Ag2TeCl6 [R-3] (+1% biaxial strain in the (11-20) plane) was studied in LC-ωPBE, where its calculated band gap equals 8.09 eV.
Within HSE06, Ni$_{8}$AuInSn$_{2}$ [#156] (at a pressure of 8 GPa) is found to have a calculated band gap of 0.00 eV.
Within SCAN+rVV10, Sr3Sc2TiO9 [P-3m1] is found to have a calculated band gap of 0.00 eV.
Within sX-LDA, B$_{2}$NP [#31] is found to have a calculated band gap of 0.63 eV.
Zn$_{2}$BiSbO$_{6}$ [#148] was studied in GW (G₀W₀@r2SCAN), where its calculated band gap equals 3.64 eV.
Within PBEsol, FeCo$_{3}$Au$_{3}$ [#8] (uniaxial [100] strain of -3%) is found to have a calculated band gap of 0.00 eV.
chalcopyrite CdGeP2 [I-42d] was studied in HSE06, where its calculated band gap equals 1.72 eV. In the lab, it shows a band gap of 1.72 eV.
Within HSE06, Cs$_{2}$MgSnP$_{2}$ [#115] is found to have a calculated band gap of 0.00 eV.